DFT results

We ran GGA-PBE on AlInCdO4 (Imma, orthorhombic) and found that its average volume per atom is 12.6 Å^3/atom. We ran GGA-PBE on VTiO4 (Cmmm, orthorhombic) and found that its average volume per atom is 10.4 Å^3/atom. We ran optB88-vdW on BiAl2Ni4Sb (Pm, monoclinic) and found that its average volume per atom is 15.8 Å^3/atom. We ran PBE+D4 on KNa2SbS4 (I-42m) and found that its average volume per atom is 24.8 Å^3/atom. We ran GGA-PBEsol on chalcopyrite CuGaSe2 (I-42d) and found that its average volume per atom is 21.7 Å^3/atom. As measured, it has a volume of 21.76 Å³/atom (293 K, diffraction). When cinnabar CdTe is calculated with Stillinger-Weber (force field), the average volume per atom is 32.5 Å^3/atom. When CdTe (F-43m) is measured, the volume is 34.01 Å³/atom (diffraction). We ran GGA-PBEsol on Sn2CdPb3Se6 (Cmmm, orthorhombic) and found that its average volume per atom is 26.8 Å^3/atom. We ran GGA-PBEsol on ordered Mg0.5Zn0.5WO4 (P2, monoclinic) and found that its average volume per atom is 11.0 Å^3/atom. When Al3ZnC3 (R3m, rhombohedral) is calculated with PET-OMAD-S (machine-learned potential), the average volume per atom is 11.7 Å^3/atom. When ordered PbMo0.5W0.5O4 (I-4, tetragonal) is calculated with r²SCAN, the average volume per atom is 15.0 Å^3/atom. When ordered W0.25Mo0.75Te2 (Pm, monoclinic) is calculated with PBE+D3(BJ), the average volume per atom is 24.4 Å^3/atom. When MoSeS (C2/m) is calculated with PBE+D3(BJ), the average volume per atom is 18.5 Å^3/atom. When tetragonal PbTiO3 (P4mm) is calculated with vdW-DF, the average volume per atom is 14.7 Å^3/atom. When it is measured, the volume is 12.66 Å³/atom (90 K, diffraction). When ordered Na0.5K0.5Cl (Cmcm, orthorhombic) is calculated with PET-MAD-S 1.6 (machine-learned potential), the average volume per atom is 28.6 Å^3/atom. When MnHfFe4O8 (F-43m, cubic) is calculated with GGA-PBE (remark: not the ground state), the average volume per atom is 11.7 Å^3/atom. We ran SevenNet-l3i5 (machine-learned potential) on RuGeO4 (Cmmm, orthorhombic) and found that its average volume per atom is 10.4 Å^3/atom. We ran MACE-MPA-0 (machine-learned potential) on diamond-cubic Ge (Fd-3m) and found that its average volume per atom is 23.4 Å^3/atom. When Ge (Fd-3m) is measured, the volume is 22.64 Å³/atom (298 K, diffraction). When hcp Cu (P6_3/mmc, hexagonal) is calculated with GGA-PBE, the average volume per atom is 12.1 Å^3/atom. In experiments on Cu (Fm-3m), the volume is 11.60 Å³/atom (diffraction). We ran MACE-MPA-0 (machine-learned potential) on W3TaGe4Si4 (Cm, monoclinic) and found that its average volume per atom is 14.6 Å^3/atom. We ran GGA-PBEsol on zincblende InSb (F-43m, cubic) and found that its average volume per atom is 34.3 Å^3/atom. Measurements on InSb (F-43m) find a volume of 34.12 Å³/atom (diffraction). We ran PBE+D3(BJ) on Hf3SSe2Te3 (Cm, monoclinic) and found that its average volume per atom is 26.0 Å^3/atom. When Co3Ag3Cu3In2Pd (P3m1) is calculated with GGA-PBEsol, the average volume per atom is 15.7 Å^3/atom. When ordered Mg0.5Zn0.5Te (P3m1, trigonal) is calculated with PET-OMat-S (machine-learned potential), the average volume per atom is 32.1 Å^3/atom. When ordered CdSe0.5Te0.5 (P3m1, trigonal) is calculated with PET-OMAD-S (machine-learned potential), the average volume per atom is 31.1 Å^3/atom.